DFT results

HSE06 gives tetragonal Zn₂AsBr in P4̄m2 (on the lattice of Zn2PBr) a calculated band gap of 2.03 eV.

HSE12s gives InSbO4 in P21/c a calculated band gap of 3.49 eV.

HSEsol gives rhombohedral Ca₂IrNi in R3m (on the lattice of Sr2IrNi) a calculated band gap of 0.00 eV.

SCAN0 gives Mg2CdS3 in Cc a calculated band gap of 4.56 eV.

HSE06 predicts that rhombohedral In₄NAs₃ in R3m has a calculated band gap of 0.00 eV.

PBEsol gives orthorhombic Zr₃SiSe in Cmcm (+2.4% biaxial strain in the (001) plane) a calculated band gap of 0.00 eV.

GW (G₀W₀@HSE06) predicts that tetragonal NaMg₄Sb₃ in P4/mmm (at 2 GPa) has a calculated band gap of 0.73 eV.

optB88-vdW predicts that Mg6SnAl in P4/mmm has a calculated band gap of 0.00 eV.

HISS gives orthorhombic Al₃GaC₂O₂ in Fmm2 (-0.8% uniaxial strain along [010]) a calculated band gap of 2.46 eV.

HSE12 predicts that monoclinic In₂Cu in C2/c has a calculated band gap of 0.00 eV.

HSE06 gives monoclinic Cd₃ZnSe₃Te in Cm (at 1.5 GPa) a calculated band gap of 1.40 eV.

HSE06 predicts that MgZnO2 in R-3m (+1.8% shear strain between [0001] and [11-20]) has a calculated band gap of 4.42 eV. When Mg0.5Zn0.5O (alloy) is measured, the band gap is 4.5 eV (film, metastable solid solution).

r²SCAN+rVV10 predicts that rhombohedral Cr₃N₂ in R3̄m (-1.6% uniaxial strain along [1-100]) has a calculated band gap of 0.00 eV.

r²SCAN gives TiNb2Mo3 in Cmm2 (+2.4% biaxial strain in the (100) plane) a calculated band gap of 0.00 eV.

r²SCAN predicts that tetragonal TaPd₃ in I4/mmm (on the lattice of TaNi3) has a calculated band gap of 0.00 eV.

AM05+U gives trigonal EuMn₂Sb₂ in P3m1 a calculated band gap of 0.00 eV.

HISS gives HfS2 in I4/m a calculated band gap of 2.45 eV. As measured, HfS2 (P-3m1) has a band gap of 2.06 eV (20 K, transmittance and thermoreflectance).

DD-r²SCANH predicts that trigonal GeBi₄Te₇ in P3̄m1 (-2.4% uniaxial strain along [11-20]) has a calculated band gap of 0.86 eV. Measurements on unstrained GeBi4Te7 (P-3m1) find a band gap of 0.21 eV (powder, temperature dependence of resistivity in the intrinsic region).

vdW-DF gives tetragonal BaI₂ (barium iodide) in I4/mmm a calculated band gap of 4.15 eV.

HSE06 predicts that monoclinic GaVO₄ (gallium vanadate) in P2/c (on the lattice of InVO4) has a calculated band gap of 2.91 eV.

HSE06 predicts that hcp Ag in P63/mmc (+0.75% shear strain between [11-20] and [0001]) has a calculated band gap of 0.00 eV. Experimentally, unstrained Ag (phase not stated) has a band gap of 0 eV (a metal, no gap).

r²SCAN gives monoclinic Au₂Sc₂SeS₃ in Cm a calculated band gap of 1.59 eV.

HISS predicts that tetragonal BeZn₃O₄ in I4̄2m has a calculated band gap of 4.36 eV.

AM05 gives LiHg2TlSe4 in I-42m (remark: doubtful: the gap is so narrow that the bands may be crossed or inverted) a calculated band gap of 0.08 eV.